## Sc2GeO5 in C2/c, -1% axial strain in the [010] direction
GGA-PBEsol results
lowest optical phonon at the zone centre (negative if imaginary): 90.96 cm⁻¹
mean electronic relative permittivity: 3.992
long-wavelength refractive index (mean over directions): 1.998

## Ag4InSnSb2 in P-4m2
PET-MAD-S 1.6 (machine-learned potential) results
lowest optical phonon at the zone centre (negative if imaginary): 17.47 cm⁻¹

## LaNi2O4 in I41/a
GGA-PBEsol results
lowest optical phonon at the zone centre (negative if imaginary): 122.1 cm⁻¹

## Hf5Fe4Ge in P4/mmm
MACE-MPA-0 (machine-learned potential) results
lowest optical phonon at the zone centre (negative if imaginary): 30.75 cm⁻¹

## SrNiSn2Ge in I4mm
HSE results
lowest optical phonon at the zone centre (negative if imaginary): 86.65 cm⁻¹

## Ge2N2O in Imm2, +1% biaxial strain in the (100) plane
GGA-PBEsol results
lowest optical phonon at the zone centre (negative if imaginary): 175.3 cm⁻¹
mean electronic relative permittivity: 4.133
long-wavelength refractive index (mean over directions): 2.033
observed: Ge2N2O (phase not stated): refractive index 1.8 (film, GeO2 layer nitrided by long ammonia anneal)

## WAlS4 in Cmmm
GGA-PBEsol results
lowest optical phonon at the zone centre (negative if imaginary): -137.2 cm⁻¹

## GaCu2Ag in P4/mmm
HSE12s results
lowest optical phonon at the zone centre (negative if imaginary): 70.01 cm⁻¹

## CdAlSbSe in R3m
PET-OMat-S (machine-learned potential) results
lowest optical phonon at the zone centre (negative if imaginary): 40.48 cm⁻¹

## LiTiIrSi in F-43m
GGA-PBEsol results
lowest optical phonon at the zone centre (negative if imaginary): 232.4 cm⁻¹
mean electronic relative permittivity: 18.28
long-wavelength refractive index (mean over directions): 4.276
birefringence (extraordinary less ordinary index): 0.000

## InGa6As5Sb2 in Imm2
PET-MAD-S 1.6 (machine-learned potential) results
lowest optical phonon at the zone centre (negative if imaginary): 36.92 cm⁻¹

## CBr4 phase II, 4 GPa
HSE06+D3(BJ) results
lowest optical phonon at the zone centre (negative if imaginary): 23.54 cm⁻¹

## C12H16Cl4N2O6Pt in P-1, 8 GPa
rVV10 results
remark: doubtful: the cell isn't fully relaxed
lowest optical phonon at the zone centre (negative if imaginary): 63.92 cm⁻¹

## ZrMoNi2Ge4 in P4mm
SevenNet-l3i5 (machine-learned potential) results
remark: doubtful: it relaxed to a cell whose proportions differ from the given one's by over 8%
lowest optical phonon at the zone centre (negative if imaginary): 77.61 cm⁻¹

## Ag4Cd2SiGeSe4Te4 in C2
MACE-MPA-0 (machine-learned potential) results
lowest optical phonon at the zone centre (negative if imaginary): 13.85 cm⁻¹

## ferrocene (C10H10Fe) in P21/c, 2 GPa
rVV10 results
lowest optical phonon at the zone centre (negative if imaginary): 60.40 cm⁻¹

## Hf3PdCoAgAl3 in P-6
PET-OMat-S (machine-learned potential) results
lowest optical phonon at the zone centre (negative if imaginary): 83.11 cm⁻¹

## MoReIrGe in F-43m
GGA-PBEsol results
lowest optical phonon at the zone centre (negative if imaginary): 123.4 cm⁻¹

## Ta4Nb5 in P-3m1
GGA-PBEsol results
lowest optical phonon at the zone centre (negative if imaginary): 63.77 cm⁻¹

## rutile GeO2 in P42/mnm
GGA-PBEsol results
lowest optical phonon at the zone centre (negative if imaginary): 150.7 cm⁻¹
mean electronic relative permittivity: 4.404
long-wavelength refractive index (mean over directions): 2.099
observed: electronic permittivity 4.4 (along c), refractive index 2.05 (tetragonal, rutile)

## InB2Al2P5 in C2221
SevenNet-0 (machine-learned potential) results
lowest optical phonon at the zone centre (negative if imaginary): 51.93 cm⁻¹

## Ti5Mg2 in C2/m
PET-OMat-S (machine-learned potential) results
lowest optical phonon at the zone centre (negative if imaginary): 120.9 cm⁻¹

## SrRuTeO6 in P312
GGA-PBEsol results
lowest optical phonon at the zone centre (negative if imaginary): 124.4 cm⁻¹

## HfH2Se2 in C2/m
rev-vdW-DF2 results
lowest optical phonon at the zone centre (negative if imaginary): 92.20 cm⁻¹

## Sc2PtAl4Ge2 in I4/mmm
PET-OMat-S (machine-learned potential) results
lowest optical phonon at the zone centre (negative if imaginary): 78.11 cm⁻¹

## Cr3GeP in Cmcm
SevenNet-0 (machine-learned potential) results
lowest optical phonon at the zone centre (negative if imaginary): 70.04 cm⁻¹

## CsZnP in P-6m2
DFT-LDA results
lowest optical phonon at the zone centre (negative if imaginary): 71.62 cm⁻¹

## Np in P4/nmm, biaxially strained by +2.4% in the (001) plane
GGA-PBEsol results
lowest optical phonon at the zone centre (negative if imaginary): 63.13 cm⁻¹

## CTe2 in Pbcn, 1 GPa
PET-MAD-S 1.6+D3(BJ) (machine-learned potential) results
remark: doubtful: it relaxed to a cell whose proportions differ from the given one's by over 8%
lowest optical phonon at the zone centre (negative if imaginary): -32.50 cm⁻¹

## Rb3FeO4 in I4/mmm
MACE-MPA-0 (machine-learned potential) results
lowest optical phonon at the zone centre (negative if imaginary): -45.33 cm⁻¹

## C10H12N2 in P-1
rVV10 results
lowest optical phonon at the zone centre (negative if imaginary): 49.73 cm⁻¹

## Cd4HgZnSe6 in P3m1
r²SCAN results
lowest optical phonon at the zone centre (negative if imaginary): 15.75 cm⁻¹